Simulation summary

Compound  Symmetry  Case  Functional  Remark  Result  measured
silver scandium selenide (AgScSe<sub>2</sub>)  P3m1  in the AgAlSe<sub>2</sub> lattice  SCAN  -  orientationally averaged effective hole mass (harmonic average) 0.312 m_0  -
C<sub>14</sub>H<sub>14</sub>B<sub>2</sub>N<sub>2</sub>O<sub>12</sub>Pt  P-1  at p = 1.5 GPa  r2SCAN+D3(BJ)  -  lowest optical-branch frequency at the BZ center (negative for an imaginary mode) 41.72 cm-1  -
Ac2SeTeBr2  P-3m1  -  DFT-r2SCAN  doubtful: the cell is unstable against strain in DFT  elastic stiffness c11 55.77 GPa; elastic stiffness c12 98.88 GPa; elastic stiffness c13 22.46 GPa; elastic stiffness c33 59.03 GPa; elastic stiffness c44 14.63 GPa  -
lanthanum lutetium oxide  P3m1  biaxially strained by +1.6% in the (11-20) plane  HSE06@PBE  -  calculated E<sub>g</sub> (direct) 5.940 eV  LaLuO3 (Pnma): optical gap = 5.6 eV (at an unstated temperature, on a single crystal)
palladium boride (Pd<sub>2</sub>B)  I4/mcm  -  DFT-HSE06  -  D(E) averaged from about 0.2 eV below to about 0.2 eV above E<sub>F</sub> 0.304 states/eV per atom  -
C4H8N2O2S  P-1  -  rVV10  -  formation energy per atom -0.20 eV per atom  -
Y<sub>2</sub>S<sub>2</sub>Te  P-3m1  -  r2SCANh  -  calculated VBM–CBM gap 2.47 eV  -
indium zirconium telluride (In<sub>4</sub>ZrTe<sub>4</sub>)  P-1  -1% axial strain in the [001] direction  DFT-PBEsol  -  energy relative to the unstrained structure 0.411 meV per atom; longitudinal stress in uniaxial tension (+) or compression (−) -0.391 GPa  -
Pb4HgSe5  I4/mmm  -  DFT-PBEsol  -  formation energy per atom -0.43 eV per atom  -
barium strontium zirconium oxide (BaSrZr<sub>2</sub>O<sub>6</sub>)  Imm2  -  PBE0@PBE  -  calculated E<sub>g</sub> (direct) 6.133 eV  -
strontium zirconium nitride (SrZrN<sub>2</sub>)  I-42d  at p = 1.5 GPa  r2SCAN-L  -  average volume per atom 17.5 Å³/atom  -
zinc metaborate  I4/m  -  r2SCAN0  -  calculated VBM–CBM gap 6.42 eV  -
potassium thallium tantalum selenide (KTl<sub>2</sub>TaSe<sub>4</sub>)  I-42m  in the RbTl<sub>2</sub>TaSe<sub>4</sub> lattice  PET-OMat-S (machine-learned potential)  -  elastic stiffness c11 40.55 GPa; elastic stiffness c12 4.78 GPa; elastic stiffness c13 7.02 GPa; elastic stiffness c33 15.50 GPa; elastic stiffness c44 0.66 GPa  -
intermetallic Au<sub>2</sub>AgSn<sub>4</sub>  R-3m  -  AM05  doubtful: it includes the strain energy of another functional's geometry  formation energy per atom -0.06 eV per atom  -
palladium niobium selenide (PdNb<sub>2</sub>Se<sub>6</sub>)  C2/m  biaxially strained by -1.5% in the (100) plane  LDA (VWN)  -  D(E) averaged from about 0.2 eV below to about 0.2 eV above E<sub>F</sub> 0.230 states/eV per atom  -
Al<sub>6</sub>S<sub>2</sub>OSe<sub>6</sub>  Imm2  -  DFT-HSE06  -  cell parameter a 11.22 Å; cell length b 11.46 Å; unit-cell parameter c 5.613 Å; density 3.292 g/cm^3; average distance from each atom to its closest neighbor 2.177 Å  -